Simulation summary

Formula & Symmetry & Case & Method & Remark & Result & lab value \\
\hline
Ba3SiO & Pnma & - & DFT (r2SCAN) & - & magnetization M 0.00 μB per atom & - \\
Ni₂TmP₂ (0 0 1) surface & Pnma & - & DFT (r2SCAN) & - & r2SCAN-calculated energy of nondissociative adsorption of CH₄ -0.29 eV & - \\
Mg2Zr5N8 & Immm & - & DFT (r2SCAN) & - & computed electronic band gap 1.51 eV & - \\
TlOCl (0 0 1) surface & Pmmn & - & HSE06, with the vacuum from r²SCAN+rVV10 & - & HSE06-calculated ionization energy (IE) 8.41 eV; HSE06 electron affinity of the most stable surface 6.54 eV & - \\
LaRhAs & P4/nmm & (001) surface & r²SCAN+rVV10 & - & electron work function 2.33 eV & - \\
AcPtSi & P4/nmm & (001) surface & r²SCAN+rVV10 & - & electron work function 2.71 eV & - \\
InPt₂Pa & Fm-3m & - & DFT (r2SCAN) & - & volume per atom 20.1 Å³/atom & - \\
In₃Ac & Pm-3m & - & r²SCAN+rVV10 & - & magnetization M 0.00 μB per atom & - \\
La₂H₂Se & P-3m1 & - & DFT (r2SCAN) & - & density 5.80 g/cm³; signed distance to the hull of all other phases (positive above) -21 meV/atom; cohesive energy Ec 4.38 eV per atom; DOS at EF 0.19 per eV per atom & - \\
Na2ZrO3 & C2/m & - & DFT (r2SCAN) & - & computed min. direct gap 5.06 eV & - \\
TlYO2Br2 & Immm & - & r²SCAN+rVV10 & - & volume per atom 24.8 Å³/atom & - \\
GaP doped to 10^17.2 cm⁻³ with carbon and heat-treated at 500 °C following growth at 500 °C in 10^−2 bar of hydrogen with the anion chemical potential a fraction 0 of the way from the anion-poor to the anion-rich limit & - & - & our DFT code (r²SCAN) & - & log10 hole carrier concentration (cm-3) 17.17; acceptor binding energy 0.0392 eV; compensating charge density (log10 of the value in cm⁻³) 12.67; dopant chemical potential relative to saturation 0.852 eV & - \\
layer of wurtzite-phase GaN 40 micrometres thick containing 2 × 10¹⁵ dopants per cubic centimetre & - & - & VASP (mBJ) & - & reverse breakdown voltage 6160 V; field at which the electron ionization coefficient α equals 10⁴ cm⁻¹ 4.12 MV/cm & - \\
C-doped GaP–20% GaAs (doping level 10^19.2 cm⁻³) annealed at 375 °C after growth at 725 °C in 10^−1.5 bar of hydrogen at anion share 0 & - & - & VASP (PBEsol with hybrid band edges) & - & log10 hole carrier concentration (cm-3) 18.10; log10 of the solubility limit in cm⁻³ 14.85; dopant chemical potential relative to saturation 1.27 eV & - \\
Si: silicon with 1 F, 1 Sb and 1 Si added, structure 114e1d & - & - & DFT (r2SCAN) & - & E − E_initial -0.07 eV & - \\
RbPt2 & Fd-3m & - & DFT-PBE & - & volume per atom 21.1 Å³/atom & - \\
SrB2O4 & Pbcn & - & DFT (r2SCAN) & - & density 3.34 g/cm³; signed distance to the hull of all other phases (positive above) 7 meV/atom; cohesive energy Ec 6.56 eV per atom & - \\
TlPd₅As (1 1 2) surface & P4/mmm & - & r²SCAN+rVV10 & - & E_surf 1.46 J/m^2 & - \\
Pt₂BaB₂C (1 1 2) surface & I4/mmm & - & DFT (r2SCAN) & - & electron work function 3.22 eV & - \\
monoclinic ScOF & P2₁/c & - & r²SCAN+D4 & - & magnetization M 0.00 μB per atom & - \\
CdCl₂ & C2/m & - & hybrid DFT (HSE06) & - & computed electronic band gap 4.53 eV & CdCl2 (R-3m): band gap 6.4 eV (single crystal, near-normal-incidence reflectance) \\
AuPtBaCs & P2₁/m & - & DFT-PBE & - & density 7.67 g/cm³; signed distance to the hull of all other phases (positive above) 57 meV/atom; cohesive energy Ec 3.31 eV per atom; DOS at EF 0.28 per eV per atom & - \\
PtRhGe (1 0 3) surface & Pnma & - & DFT (r2SCAN) & - & E_surf 1.52 J/m^2 & - \\
SnO grown in a hydrogen ambient (10^0 bar, 300 °C, anion share 1) with Tl at a doping level of 10^18.75 cm⁻³ & - & - & VASP (PBEsol) & hydrogen from H2 or its compound with the anion, whichever gives it the lower chemical potential; an upper limit & compensating charge density (log10 of the value in cm⁻³) 12 & - \\